First-principles data

With BLYP, we obtain for O5 S2 Sm2 Ti2 (space group I4/mmm, No. 139) an atomic volume of 16.1 A^3/atom. When it is measured, the volume is 15.22 Å³/atom (diffraction).

Calculations on hardystonite (Ca2ZnSi2O7) with r2SCANh (remark: of the electrons alone, at long wavelengths) yield an optical index n of 1.67 and an optical anisotropy Δn of 0.00842. In experiments on it, the refractive index is 1.6624 (hardystonite, at 589 nm, along c).

With G₀W₀@PBE, we obtain for löllingite-type RuAs2 (r2SCAN-optimized structure) a calculated band gap of 0.78 eV. Experiment gives it a band gap of 0.69 eV (powder, temperature-dependent resistivity).

With PBE0, Reuss's bound, as under hydrostatic pressure, we obtain for orthorhombic Al2W3O12 a K0 of 65 GPa.